Simulation summary

r²SCAN+U predicts that TiTcO4 (Cmmm) has a volume of 10.8 Å³/atom.

HSE06 hybrid DFT predicts that Li2AuBr3 (C222) has a volume of 28.1 Å³/atom.

r2SCAN meta-GGA predicts that AgPaF6 (R-3m) has a volume of 15.8 Å³/atom.

DFT (PBE) predicts that CaSi2 (I41/amd) has a volume of 20.8 Å³/atom. Experimentally, CaSi2 (P-3m1) has a volume of 22.25 Å³/atom (diffraction).

r²SCAN+rVV10 predicts that CaCsCl3 (I4/mcm) has a volume of 30.9 Å³/atom.

r2SCAN meta-GGA predicts that NbHf2YO8 (Cm) has a volume of 11.7 Å³/atom.

r2SCAN meta-GGA gives LaTiOsO6 (F-43m) a volume of 12.7 Å³/atom.

r²SCAN+U predicts that Pd12Mn6Na5O36 (Cm) has a volume of 12.6 Å³/atom.

r²SCAN+rVV10 gives MnCuOF2 (C2) a volume of 12.3 Å³/atom.

r2SCAN meta-GGA predicts that TlNdC4N4 (P4/nbm) has a volume of 17.5 Å³/atom.

r2SCAN meta-GGA gives RhScS3 (R-3) a volume of 19.6 Å³/atom.

r2SCAN meta-GGA predicts that Cu2LaKAs2 (P-3m1) has a volume of 23.2 Å³/atom.

r²SCAN+rVV10 gives Na2(HF)4F2·H2O (C2) a volume of 9.9 Å³/atom.

HSE06 hybrid DFT gives Ba4XeF14 (I4) a volume of 17.0 Å³/atom.

DFT (PBE) predicts that PtCaSi (P63/mmc) has a volume of 21.3 Å³/atom.

r2SCAN meta-GGA predicts that Li3VO4 (P-43m) has a volume of 10.4 Å³/atom. In the lab, Li3VO4 (Pmn21) shows a volume of 10.65 Å³/atom (diffraction).